DFT results

Within r2SCAN, ordered Hf₀.₅Zr₀.₅C (P4/mmm) is found to have a G of 184 GPa and a Young's modulus E of 438 GPa. Within HSE06, CsRb₂SiF₇ (P4/mbm) is found to have a calculated bandgap energy of 7.80 eV. ThNI (P4/nmm) was studied in r2SCAN+rVV10, where its G equals 29 GPa and its Young's modulus E equals 70 GPa. A Co-for-Ge substitution in Sn₃GeO₅ (P2₁) was studied in r2SCAN, against HSE06's band edges, where its EC − ED equals 2.04 eV, its acceptor ionisation energy (EA − EV) equals 0.28 eV and its ionization energy of the deepest defect level, measured from the nearer band edge equals 0.59 eV. Cu₂CdSiTeS₃ (Cm) was studied in HSE06, where its calculated smallest direct gap equals 1.84 eV, its mass density equals 4.76 g/cm^3 and its ΔE vs. competing phases equals 47 meV per atom. the Heusler Pd₂ZrAl(331) surface was studied in r2SCAN, where its work function equals 4.18 eV. An Ag-for-Pb substitution in Cs₂PbO₂ (P1̄) was studied in r2SCAN+rVV10, against HSE06's band edges, where its acceptor ionisation energy (EA − EV) equals 0.98 eV and its ionization energy of the deepest defect level, measured from the nearer band edge equals 0.98 eV. Within r2SCAN, Dy₅Zn₃ (P4/mmm) is found to have a formation energy from the elements of -0.29 eV/atom. Within r2SCAN+rVV10, Cs3SbSe3 (P213) is found to have a magnetic moment of 0.00 μB per atom. Within r2SCANh, Y7TiNb8O32 (C2) is found to have a calculated bandgap energy of 2.20 eV. MnBO₃ (C2/c) was studied in r2SCAN+U, where its bulk modulus B0 equals 160 GPa. Li₄CuAgGe₂ (R3̄m) was studied in r2SCAN+rVV10, where its mass density equals 5.10 g/cm^3, its ΔE vs. competing phases equals 17 meV per atom, its atomisation energy per atom equals 3.04 eV/atom and its D(EF) equals 0.14 per eV per atom. Cu₃SbSe₄ (P4̄3m) was studied in r2SCAN, where its volume equals 22.6 Å³/atom. In the lab, Cu3SbSe4 (I-42m) shows a volume of 22.59 Å³/atom (diffraction). the ordered GaAs₀.₈₇₅P₀.₁₂₅(110) surface (F4̄3m) was studied in the study of adsorption in HSE06+D4 (starting from r2SCAN's structures) (remark: on one of two sides that nearly tie), where its E_ads of CO (HSE06+D4) equals -0.46 eV. Within r2SCAN+rVV10, B2Te3 (Cc) (no spin) is found to have a mass density of 6.04 g/cm^3 and an atomisation energy per atom of 3.74 eV/atom. Within r2SCAN+rVV10, Ba2VS4 (P21/m) is found to have a volume of 27.0 Å³/atom.